[PET-OMat-S (machine-learned potential)] GeLaLiP2 (Pmmm, no. 47): bulk modulus = 62 GPa
[PBE+D3(BJ)] Al2GaInO6 (R3, no. 146), -3.6% biaxial strain in the (0001) plane, other dimensions held: electron band mass = 0.35 m_0
[DFT (PBE)] GeRu2Si (P2_1, no. 4), +1.5% uniaxial strain along [010]: lattice parameter a = 4.784 Å, length of lattice vector b = 4.889 Å, cell length c = 4.797 Å, calculated density = 8.967 g cm⁻³, average nearest-neighbor distance ⟨dNN⟩ = 2.426 Å, shortest Ru–neighbor distance in the first coordination shell = 2.412 Å
[DFT (PBEsol)] AlInP2 (P3m1, no. 156) (remark: without LO-TO splitting): highest optical phonon frequency at Γ = 412 cm^-1
[DFT (PBE)] Ni2SeS (P-6m2): lattice parameter a = 3.570 Å, cell length c = 5.241 Å, calculated density = 6.559 g cm⁻³, average nearest-neighbor distance ⟨dNN⟩ = 2.428 Å, shortest S–neighbor distance in the first coordination shell = 2.414 Å, first-shell S bond distance (max.) = 2.414 Å
[DFT (PBE)] Hf2O8TiW (C2/m, no. 12), +1.6% biaxial strain in the (010) plane, other dimensions held: average nearest-neighbor distance ⟨dNN⟩ = 2.040 Å, shortest Hf–neighbor distance in the first coordination shell = 2.076 Å, first-shell Hf bond distance (max.) = 2.146 Å
[SevenNet-0+D3(BJ) (machine-learned potential)] Ga2SeTe (R3m, no. 160): atomic volume = 26.9 Å³ per atom
[DFT (PBE)] K4AgCl5 (Immm): ΔHf = -1.65 eV per atom
[DFT (PBEsol)] Ni3Sn2Sb2 (Cm), +3% biaxial strain in the (001) plane: atomic volume = 18.4 Å³ per atom
[DFT (PBEsol)] BrClTl2 (Fd-3m, no. 227): atomic volume = 33.2 Å³ per atom
[rVV10] MgGe2PbO5 (P3m1), at 2 GPa: lattice parameter a = 3.358 Å, cell length c = 13.24 Å, calculated density = 5.868 g cm⁻³, average nearest-neighbor distance ⟨dNN⟩ = 2.119 Å, shortest Mg–neighbor distance in the first coordination shell = 1.939 Å, first-shell Mg bond distance (max.) = 1.939 Å
[LDA (VWN)] Ba2Ta2O7 (Fd-3m): computed band gap = 1.10 eV
[r2SCAN meta-GGA] Ba2FeTaO6 (barium iron tantalate) (P4/mmm, no. 123), -1.5% uniaxial strain along [110] (remark: not the ground state): atomic volume = 13.4 Å³ per atom
[DFT (PBEsol)] HgTe (mercury(II) telluride) (F-43m, no. 216), +1.6% uniaxial strain along [001]: softest optical mode frequency at q = 0 (negative if unstable) = 108.0 cm^-1
[DFT (PBEsol)] Ge2NbTi (Cmmm, no. 65), -1% biaxial strain in the (001) plane: atomic volume = 15.9 Å³ per atom
[DFT (PBEsol)] Pb3SSnTe3 (P4/mmm, no. 123), +1% biaxial strain in the (001) plane, other dimensions held: average nearest-neighbor distance ⟨dNN⟩ = 3.064 Å, shortest Pb–neighbor distance in the first coordination shell = 2.950 Å, first-shell Pb bond distance (max.) = 3.328 Å
[DFT (PBEsol)] tetragonal WO3 (P4/ncc), at 4 GPa: lattice parameter a = 5.167 Å, cell length c = 7.755 Å, calculated density = 7.438 g cm⁻³, average nearest-neighbor distance ⟨dNN⟩ = 1.834 Å, shortest O–neighbor distance in the first coordination shell = 1.772 Å, first-shell O bond distance (max.) = 1.896 Å [lab value: WO3 (P4/ncc) at ambient pressure: a = 5.288, c = 7.863 Å (diffraction); WO3 (monoclinic, P21/c) at ambient pressure: density 7.2 g/cm³]
[WC] AgCuSn2 (P-3m1, no. 164): electronic DOS in a window of about ±0.4 eV centered on the Fermi energy = 0.336 states/eV per atom
[DFT-LDA] L11 PtCu (R-3m), +2% biaxial strain in the (0001) plane, other dimensions held: electronic DOS in a window of about ±0.2 eV centered on the Fermi energy = 0.425 states/eV per atom, average electron speed at the Fermi level = 7.292 10⁵ m/s, mean biaxial stress (tension positive) = 10.74 GPa
[PET-MAD-S 1.6 (machine-learned potential)] AlAs2Ga2Sb (P3m1, no. 156) (remark: without LO-TO splitting): highest optical phonon frequency at Γ = 363 cm^-1
[LDA+SOC] Al3AsN2 (P3m1, no. 156): computed band gap = 0.00 eV
[AM05] LaAlO3 (P3m1): ΔHf = -2.70 eV per atom [lab value: La2Al2O6 (R-3c): formation enthalpy -3588 kJ/mol (298 K)]
[MACE-MPA-0 (machine-learned potential)] Si4TaTi (F222, no. 22): ΔHf = -0.51 eV per atom
[Buckingham (force field)] anatase titanium(IV) oxide: atomic volume = 11.3 Å³ per atom [lab value: volume 11.17 Å³/atom (diffraction)]